First-principles data

When KMgBiI6 (space group P312) ((0001) in-plane biaxial strain of +1.5%, no out-of-plane cell relaxation) is calculated with PBEsol, the electron effective mass m* is 0.99 m_e.
We ran r2SCAN+rVV10 on As2WTe3 (space group P-3m1) (remark: doubtful: two programs disagree under rev-vdW-DF2) and found that its unit-cell edge length c is 23.12 Å.
When Cs2K2ZrSe4 (space group C222) is calculated with DD-RSH-CAM, the computed lowest direct bandgap is 4.673 eV.
When LaCo2GeSb (space group P4/nmm) is calculated with PET-OMat-S (machine-learned potential), the polycrystalline shear modulus in the Voigt-Reuss-Hill approximation is 42.12 GPa, the E_VRH is 111.4 GPa, the elastic constant C11 is 167.9 GPa, the elastic constant C12 is 57.57 GPa, the elastic constant C13 is 85.33 GPa and the elastic constant C33 is 151.6 GPa.
We ran PBEsol+DMFT on Co3Au3Sn2 (space group Pm) and found that its long-time d-shell moment in the paramagnet (maximum over sites) is 0.679 μB, its largest equal-time local magnetic moment of any d shell is 1.511 μB and its mass enhancement m*/m is 2.127.
When BaZn2Si (space group Cmcm) is calculated with r²SCAN, the ρ_calc is 5.367 g/cm3, the ⟨dNN⟩ is 2.753 Å, the a-axis lattice constant is 4.186 Å, the lattice parameter b is 12.46 Å, the unit-cell edge length c is 7.028 Å and the minimum nearest-neighbour distance for Zn is 2.537 Å.
When Y2Co5P2 (space group P4/mmm) (under biaxial strain of -1.5% in the (001) plane) is calculated with PBEsol, the D(E) averaged from about 0.2 eV below to about 0.2 eV above EF is 0.632 states/eV per atom, the degree of spin polarisation around EF is -20.87 %, the highest spin magnetic moment among all atomic sites is 0.350 μB, the E(ε) − E(0) is 5.028 meV/atom and the average in-plane stress (tensile positive) is -3.971 GPa.
When BaEuAg2Cu2Ge4 (space group C222) is calculated with HSEsol, the total magnetic moment per atom is 0.70 μB/atom.
We ran r²SCAN on HgMn6Te7 (space group I-4m2) (at the lattice parameters of HgZn6Te7) and found that its ⟨dNN⟩ is 2.668 Å and its average nearest-neighbor distance at the 4-coordinate Mn site is 2.665 Å.
When famatinite-type In3GaAs4 (+3% axial strain in the [001] direction) is calculated with LDA, the average volume per atom is 26.1 Å³ per atom.
We ran AM05 on CdNi2 (space group Pnma) and found that its total magnetic moment per atom is 0.06 μB/atom.
When Kr (space group P63/mmc) (-1% axial strain in the [1-100] direction) is calculated with LDA (remark: without LO-TO splitting), the highest phonon wavenumber at q = 0 (without LO–TO splitting) is 65 cm⁻¹.
When Fe2Rh3Pt2Ni (space group Pmm2) is calculated with MACE-MPA-0 (machine-learned potential) (remark: without LO-TO splitting), the highest phonon wavenumber at q = 0 (without LO–TO splitting) is 239 cm⁻¹.
When Ge2Sn2Se3Te (space group Amm2) is calculated with HISS+SOC, the computed lowest direct bandgap is 0.824 eV.
We ran rVV10 on C14H10N4O4 (space group P-1) (-0.8% axial strain in the [100] direction) and found that its average volume per atom is 10.1 Å³ per atom. Experiment gives unstrained C14H10N4O4 (P-1) a volume of 10.53 Å³/atom (298 K, diffraction).
When Ti3NbSe8 (space group P-6m2) is calculated with MS-PBEl, the D(E) averaged from about 0.4 eV below to about 0.4 eV above EF is 0.542 states/eV per atom.
We ran PBEsol+DMFT on MoCo5 (space group Cmmm) and found that its long-time d-shell moment in the paramagnet (maximum over sites) is 0.537 μB, its largest equal-time local magnetic moment of any d shell is 1.778 μB and its mass enhancement m*/m is 1.801.
When CrVO4-type AlPO4 is calculated with evGW0@r2SCAN, the computed lowest direct bandgap is 8.942 eV.
We ran HSE06 on AgSnTlS3 (space group Cmcm) (under biaxial strain of -1.6% in the (001) plane) and found that its computed energy band gap is 1.01 eV.
We ran HISS on Mg2CdY3Cu3 (space group Amm2) (under biaxial strain of -2.25% in the (001) plane) and found that its D(E) averaged from about 0.2 eV below to about 0.2 eV above EF is 0.603 states/eV per atom, its E(ε) − E(0) is 7.288 meV/atom and its average in-plane stress (tensile positive) is -2.354 GPa.
We ran OFR2 on SnCdTeSe (space group P4/mmm) (at 3 GPa) and found that its D(E) averaged from about 0.2 eV below to about 0.2 eV above EF is 0.166 states/eV per atom and its mean Fermi velocity ⟨vF⟩ is 7.941 10⁵ m/s.
We ran PET-OMAD-S (machine-learned potential) on IrCuAl (space group Imma) and found that its K0 is 200 GPa.
We ran PBEsol+U+D4 on Na2PuCl6 (space group C2/m) (remark: doubtful) and found that its electron effective mass m* is 9.24 m_e.
We ran MACE-MPA-0 (machine-learned potential) on ScTaCo4Ga2 (space group P-6m2) and found that its lowest zone-centre optic mode frequency (negative when imaginary) is 92.35 cm⁻¹.